Computed values

We ran HSE06 on Fr1 Ga1 O2 (space group I-42d) (in the unit cell of FrInO2) (remark: doubtful) and found that its calculated minimum direct band gap is 3.159 eV.

When C1 F2 Sc2 (space group P-3m1) is calculated with PBEsol, the calculated minimum direct band gap is 1.343 eV.

We ran SCAN+rVV10 on wolframite-type MgMoO4 (space group P2/c) (under 4 GPa pressure) and found that its calculated minimum direct band gap is 2.949 eV. In the lab, MgMoO4 (C2/m) at ambient pressure shows a band gap of 4.97 eV (single crystal, optical absorption edge).

When ordered Ge0.375Si0.625 (space group R3m) (uniaxially strained by +1.6% along [0001]) is calculated with HSE12s, the calculated minimum direct band gap is 1.573 eV, the strain energy is 3.059 meV per atom and the uniaxial stress (tension positive) is 2.905 GPa.

When ordered Mg0.75Cd0.25O (space group P-43m) (in the unit cell of Mg3ZnO4) is calculated with HSE06, the calculated minimum direct band gap is 3.845 eV.

We ran HSE06 on wurtzite InN and found that its calculated minimum direct band gap is 0.696 eV. Experiment gives it a band gap of 0.7 eV (approximate).

We ran r²SCAN0 on TlAsF6 (space group R-3m) and found that its calculated minimum direct band gap is 7.357 eV.

When c-Zr3N4 (space group I-43d) is calculated with Hartree-Fock, the calculated minimum direct band gap is 8.558 eV. Experimentally, it has a band gap of 1.6 eV (cubic (c-Zr3N4)).